Simulation summary

## ThMnTe3 (Cmcm, #63)
r2SCAN results
net magnetic moment: 0.0 μB per atom

## Nb4ThC4 (I4/m, #87)
r2SCAN results
density: 8.57 g/cm³
energy above competing phases: -3 meV/atom
cohesive energy: 7.54 eV/atom
states at Fermi level: 0.45 per eV per atom

## VAgTl2S4 (Fddd, #70)
HSE06 results
computed band gap: 2.0 eV

## SrLaTiMoO6 (P-1)
r2SCAN results
net magnetic moment: 0.0 μB per atom

## MgCuSn (F-43m)
PBE results
density: 5.63 g/cm³
energy above competing phases: -45 meV/atom
cohesive energy: 2.91 eV/atom
states at Fermi level: 0.35 per eV per atom

## AlNa3F6 (P2_1/c, #14)
PBE0 results
volume: 12 Å³ per atom
lab value: volume = 11.75 Å³/atom (diffraction)

## Mn3Rb2O4 (C2/c, #15)
r2SCAN results
net magnetic moment: 0.0 μB per atom

## TcCoNa2O4 (P2/m, #10), element: Tc
PBEsol+U+V (U and V by linear response) results
band gap by PBEsol+U+V: 2.65 eV

## CoMnF4 (Cmmm)
HSE06 results
computed least direct gap: 4.79 eV
density: 4.19 g/cm³

## Rh3Os2La2B4 (Fmmm, #69)
r2SCAN results
net magnetic moment: 0.0 μB per atom

## VO2 (I4_1/amd, #141), spin polarisation off
r2SCAN results
volume: 10 Å³ per atom
lab value: VO2 (P21/c): volume = 9.79 Å³/atom (diffraction)

## pyrochlore NaSbO3
PBEsol results
density: 4.70 g/cm³
lab value: NaSbO3 (R-3): density = 4.8 g/cm³ (powder, commercial grade, about 95% pure)